| compound | space group | system | theory | calculated Eg (direct) [eV] | measured |
|---|---|---|---|---|---|
| orthorhombic ordered Zr0.5Ti0.5O2 | Cmmm, #65 | +0.75% uniaxial deformation along [001] | GGA-PBE | 2.175 | unstrained Zr0.5Ti0.5O2 (alloy, Pbcn): band gap = 3.65 eV (diffuse reflectance at room temperature) |
| cubic silver oxide | - | - | PBE0 | 1.738 | band gap = 1.2 eV (approximate value) |
| wurtzite gallium nitride | - | - | HSE06 hybrid DFT | 3.242 | band gap = 3.39 eV (wurtzite, 298 K) |
| orthorhombic PbCsClI2 | Pmmm, #47 | under 3 GPa | HSE06 hybrid DFT | 3.109 | - |
| tetragonal TiO2 (titanium dioxide) | P4_2/nmc, #137 | - | GW (G₀W₀@PBE) | 3.909 | TiO2 (anatase, I41/amd): smallest direct gap = 3.5 eV |
| monoclinic ordered Na0.25Li1.75O | Cm, #8 | (010)-plane biaxial strain: +0.5% | HSE06@PBE | 5.965 | - |
| monoclinic BaS2 (barium disulfide) | C2/c, #15 | (001)-plane biaxial strain: +1% | r2SCAN meta-GGA | 1.938 | - |
| Sn2SSe | Pmn21 | +2% biaxial strain in the (010) plane, other dimensions held | rev-vdW-DF2 | 1.034 | - |
| tetragonal ordered ZnTe0.5S0.5 | P-4m2, #115 | - | HSE06 hybrid DFT | 1.836 | - |
| 2H-tungsten ditelluride | - | - | vdW-DF-C09 | 1.022 | - |
| monoclinic AlGaInN3 | Cc, #9 | biaxially strained by +2.4% in the (100) plane, cell otherwise fixed | GGA-PBEsol | 1.323 | - |
| LuNbO4 | P2/c | +1.5% biaxial strain in the (001) plane | HSE06@PBE | 5.714 | - |
| orthorhombic GeSi11 | Pmm2, #25 | +2% uniaxial deformation along [010] | GW (G₀W₀@PBE) | 0.855 | - |
| gamma-tellurium dioxide | - | +1.6% uniaxial deformation along [100] | HSE06@PBE | 4.371 | unstrained TeO2 (alpha-TeO2 (paratellurite), P41212): smallest direct gap = 3.79 eV (powder, diffuse reflectance spectroscopy) |
| monoclinic ordered Sn0.4Si0.6C | Cm, #8 | +2.4% [010] uniaxial strain, lateral dimensions fixed | GGA-PBE | 1.764 | - |
| c-zirconia | - | - | AM05 | 3.795 | ZrO2 (monoclinic, P21/c): smallest direct gap = 5.3 eV (electron energy loss spectroscopy) |